Computed values

skutterudite CoAs3 [Im-3] by r²SCAN+D3 (remark: without LO-TO splitting) → ω_max(Γ) 329 cm-1
TmPO₄ [I4₁/amd] by optB86b-vdW (remark: without LO-TO splitting) → ω_max(Γ) 1037 cm-1 [experimental value: highest zone-centre phonon 1065 cm⁻¹ (single crystal, 295 K, polarised Raman scattering)]
tetragonal Na₃PS₄ by r²SCAN-L (remark: without LO-TO splitting) → ω_max(Γ) 546 cm-1 [experimental value: highest zone-centre phonon 570 cm⁻¹ (powder, 100 K, Raman)]
1T-PtS2 [P-3m1] by rVV10 (remark: without LO-TO splitting) → ω_max(Γ) 319 cm-1 [experimental value: PtS2 (P-3m1): highest zone-centre phonon 343 cm⁻¹ (film, Raman)]
perovskite KMgF₃ by LAK (remark: without LO-TO splitting) → ω_max(Γ) 492 cm-1 [experimental value: highest zone-centre phonon 456.7 cm⁻¹ (single crystal, infrared reflectivity at room temperature)]
chalcostibite CuSbS₂ by rev-vdW-DF2 (remark: without LO-TO splitting) → ω_max(Γ) 329 cm-1 [experimental value: CuSbS2 (orthorhombic chalcostibite, Pnma): highest zone-centre phonon 332 cm⁻¹ (film, Raman spectroscopy)]
calcite-type FeBO₃ by HSEsol (remark: without LO-TO splitting) → ω_max(Γ) 1261 cm-1
hcp Zn by PET-OMat, harmonic, on a structure that the potential relaxed and DFT didn't (remark: without LO-TO splitting) → ω_max(Γ) 170 cm-1 [experimental value: highest zone-centre phonon 4.57 THz (hcp, 80 K, Γ3+ mode)]